Formula & Space group & Case & Functional & Remark & Result & experiment \\
\hline
(11-20)-oriented In$_2$NP surface & P3m1 & film thickness 7.6 Å & DFT-PBEsol & - & ionisation energy 5.3 eV & - \\
(001)-oriented CoGePdSi surface & P2$_1$ & film thickness 4.7 Å & DFT-PBE & - & E$_{vac}$ − E$_F$ 4.6 eV & - \\
W2MoSi6 & Fmmm & (001) surface, 20.4 Å film & rev-vdW-DF2 & - & E$_{vac}$ − E$_F$ 4.6 eV & - \\
AlO$_4$ScZn & R3m & lithium-on-zinc substitution, biaxially strained by -3% in the ordered crystal's own (0001) plane, 1 out of 4 & DFT-PBE & doubtful: it includes the strain energy of another functional's geometry & substitution energy 0.4 eV & - \\
half-Heusler CoSbTi & F-43m & - & DFT-PBE & - & lattice parameter a 5.890 Å; ρ$_{calc}$ 7.431 g/cm^3; average nearest-neighbor distance ⟨d$_{NN}$⟩ 2.550 Å; avg. distance from Sb to its 4 NNs 2.550 Å & a = 5.883 Å (C1b half-Heusler, X-ray powder diffraction) \\
C$_5$PbSi$_4$ & I-4 & neutral vacant silicon site, 30-atom supercell, referenced to the pure elements & DFT-r2SCAN & doubtful: it includes the strain energy of another functional's geometry & E$_{form}$ 7.9 eV & - \\
HfMg$_2$O$_6$Si & R3 & neutral magnesium on the silicon site, 40-atom supercell, referenced to the pure elements & DFT-PBEsol & - & E$_{form}$ 5.6 eV & - \\
In2Ga2As2BiSb & Pm & - & PET-OMat-S (machine-learned potential) & - & ΔE$_{mix}$ vs. R3m InGaAsBi and R3m InGaAsSb 1.453 meV per atom & - \\
cubic InP & F-43m & - & DFT-PBE & - & directionally averaged hole effective mass (harmonic mean) 0.094 m_0; highest phonon frequency at q = 0 for the cell used in the calculation 305.7 cm⁻¹ & hole mass = 0.4 m_e (averaged) \\
(110)-oriented L21 MnNi$_2$Sn surface & - & film thickness 4.3 Å & DFT-PBE & - & calculated band-gap energy 0.0 eV & - \\
(11-20)-oriented As$_3$In$_5$N$_2$ surface & R3m & film thickness 7.9 Å & DFT-r2SCAN & - & EA 4.5 eV & - \\
AlCu & P-6m2 & - & DFT-r2SCAN & - & atomic volume 13 A^3/atom & AlCu (C2/m): volume = 14.03 Å³/atom (diffraction) \\
SnPbGe2 & Pmn21 & (100) surface, 6.6 Å film & DFT-PBEsol & - & average nearest-neighbor distance ⟨d$_{NN}$⟩ 2.710 Å; extent of the slab's atomic coordinates along the surface normal 5.192 Å; shortest interatomic distance 2.677 Å & - \\
(100)-oriented tetragonal Pt$_2$Si surface & - & film thickness 7.9 Å & SevenNet-l3i5 (machine-learned potential) & doubtful & surface energy γ 1.1 J/m² & - \\
β-B$_2$Mo & - & oxygen-on-boron substitution (site 1 of 2), 1 out of 16 & DFT-PBEsol & - & density of states N(E) averaged over approximately E$_F$ ± 0.4 eV 0.322 states/eV per atom & - \\
(100)-oriented AuRbS surface & Cmcm & film thickness 16.5 Å & DFT-r2SCAN & doubtful: it includes the strain energy of another functional's geometry & surface energy γ 0.2 J/m² & - \\
ordered Sn$_{0.5}$Ge$_{0.25}$Si$_{0.25}$ & R3m & indium-on-tin substitution (next to 1 Ge and 3 Si), 1 out of 14 & optB88-vdW & - & calculated E$_{gap}$ (HOMO-LUMO) 0.000 eV & - \\
MoN$_3$Nb$_2$ & Cmcm & neutral carbon in an interstitial position, 36-atom supercell & DFT-PBE & - & density of states N(E) averaged over approximately E$_F$ ± 0.4 eV 0.318 states/eV per atom & - \\
(11-20)-oriented CNb surface & P6$_3$/mmc & film thickness 4.7 Å & DFT-PBEsol & - & E$_{vac}$ − E$_F$ 4.1 eV & CNb (Fm-3m): work function = 4.02 eV (298 K) \\
LiCl & R-3m & S substituting for Cl, under +1% of biaxial strain in the (111) plane, 12.5% S & SCAN & - & calculated widest DOS gap near the Fermi level E$_F$ 5.083 eV; calculated E$_{gap}$ (HOMO-LUMO) 0.000 eV & undoped LiCl (rock salt, Fm-3m): band gap = 9.4 eV (mostly low-temperature values) \\
Mg$_2$Zn & C2/m & - & MACE-MPA-0 (machine-learned potential) & - & E$_f$ 0.0 eV atom⁻¹ & - \\
Sn4S6TeSe & R3m & - & DFT-PBEsol & - & atomic volume 25 A^3/atom & - \\
rhombohedral GeSe & - & neutral vacant germanium site, 32-atom supercell, Ge-rich conditions & DFT (LDA) & doubtful: it includes the strain energy of another functional's geometry & E$_{form}$ 0.9 eV & - \\
Cr$_2$F$_5$ & C2/c & manganese-on-chromium substitution (6-fold site), 1 out of 8 & DFT (LDA) & - & substitution energy 0.0 eV & - \\